Simulation summary

iron selenide (space group P4/nmm, tetragonal), two-dimensional crystal, 3 monolayers
functional: rev-vdW-DF2
remark: doubtful
energy of cleavage: 0.39 J/m^2

GeSb2STe3 (space group R3m, rhombohedral), two-dimensional crystal, 1-layer
functional: DFT (LDA)
remark: doubtful
ionisation energy: 4.58 eV

MgLiSn (space group F-43m, cubic), (110) facet, 9.0 Å slab
functional: r²SCAN+D3(BJ)
density of states within about 0.2 eV of the Fermi energy: 0.554 states/eV per atom

ZrTiSi2 (space group Pmn21), (100) surface, 5.5 Å film
functional: r²SCAN+SOC
remark: doubtful: it includes the strain energy of another functional's geometry
surface energy σ: 1.89 J/m^2

ordered Ba0.5Sr0.5O (space group P4/mmm, tetragonal)
functional: DFT-PBE
calculated density: 5.368 g/cm³
mean NN distance: 2.706 Å
mean separation ⟨d⟩ between barium and its 6 closest neighbors: 2.709 Å
mean separation ⟨d⟩ between strontium and its 6 closest neighbors: 2.709 Å

CoRh2O4 (space group I41/amd), Sb substituting for Co, 1 in 4
functional: DFT-PBEsol
energy of substitution: 0.93 eV

B20 manganese monosilicide (space group P213, cubic)
functional: BLYP
density of states within about 0.2 eV of the Fermi energy: 0.665 states/eV per atom
spin polarization P close to the Fermi level: -39.73 %
largest single-site spin moment (m_max): 0.944 μB
experimental value: ordered moment = 0.4 μB (cubic B20, for Mn, 0 K)

m-hafnium oxide, (010) facet, 10.3 Å slab
functional: LAK
ionisation energy: 3.91 eV

ordered Mg0.5Zn0.5S0.5Se0.5 (space group P3m1, trigonal), (11-20) facet, 7.9 Å slab
functional: PET-MAD-S 1.6 (machine-learned potential)
surface energy σ: 0.41 J/m^2

tungsten phosphide, film with its surfaces parallel to the (11-20) planes, ~10 Å thick, outermost P replaced by Sb
functional: optB88-vdW
density of states within about 0.2 eV of the Fermi energy: 0.679 states/eV per atom

layered hexagonal aluminum nitride, (11-20) facet, 8.3 Å slab
functional: r²SCAN+D3(BJ)
calculated minimum direct band gap: 2.600 eV
experimental value: AlN (F-43m): smallest direct gap = 5.93 eV (film, spectroscopic ellipsometry)

CuAuSn (space group I4/mmm), (001) surface, 6.5 Å film
functional: DFT (LDA)
remark: doubtful
density of states within about 0.2 eV of the Fermi energy: 0.325 states/eV per atom

Sr2TiPbO6 (space group P4mm, tetragonal)
functional: DFT-PBE
direction-averaged optical dielectric constant: 5.261
long-wavelength refractive index n∞ averaged over polarisation directions: 2.294

2H-molybdenum ditelluride, Fe substitutional on Mo (Fe_Mo), -2% biaxial strain in the (0001) plane, 1/8 doping
functional: rev-vdW-DF2
calculated HOMO-LUMO energy gap ΔEHL: 0.000 eV

NbW3Te8 (space group Pm, monoclinic), vanadium substitutional on Nb, site fraction 1/4
functional: PBE+D3(BJ)
energy of substitution: 0.41 eV

AgPS3 (space group C2/m)
functional: PBE0@PBE
calculated Eg: 3.22 eV

HfZrCN (space group P4/mmm), neutral N interstitial, 32-atom cell
functional: DFT (r2SCAN)
density of states within about 0.4 eV of the Fermi energy: 0.214 states/eV per atom

ordered SnS1.75Se0.25 (space group Pm, monoclinic), Sb substitutional on Sn (Sb_Sn) (site 4 of 4), site fraction 1/8
functional: r²SCAN+rVV10
remark: doubtful: the moment doesn't fit the electron count, so bands are partly filled on this k-mesh
net spin magnetization integrated over the cell: 0.556 μB
largest single-site spin moment (m_max): 0.092 μB

CaAgAs (space group P63/mmc, hexagonal), (11-20) facet, 11.1 Å slab
functional: DFT-PBEsol
surface energy σ: 0.97 J/m^2

ordered Ga0.5Al0.5B2N3 (space group Cm, monoclinic), neutral N monovacancy (V_N) (site 4 of 6), 36 atoms per supercell
functional: HSEsol
calculated maximum gap around the Fermi energy: 2.419 eV
calculated HOMO-LUMO energy gap ΔEHL: 0.000 eV

TiVO4 (space group Pmn21, orthorhombic)
functional: DFT-PBE
a-axis lattice constant: 3.749 Å
unit cell dimension b: 5.949 Å
lattice parameter c: 8.914 Å
calculated density: 2.720 g/cm³
mean NN distance: 1.807 Å
mean separation ⟨d⟩ between vanadium and its 5 closest neighbors: 1.875 Å

PtTe (space group R-3m), under +1% of biaxial strain in the (0001) plane
functional: DFT-PBEsol
a-axis lattice constant: 4.002 Å
lattice parameter c: 19.59 Å
experimental value: unstrained PtTe (ZrCl type, R-3m): a = 3.963, c = 19.983 Å (monoclinic structure described in idealised rhombohedral symmetry, hexagonal axes)

dicobalt carbide (space group Pnnm, orthorhombic), (100) facet, 8.6 Å slab
functional: DFT (LDA)
calculated Eg: 0.00 eV

SrAg2AlSb (space group I4mm, tetragonal)
functional: DFT (LDA)
lowest Γ-point phonon frequency excluding acoustic modes (imaginary reported as negative): 54.17 cm-1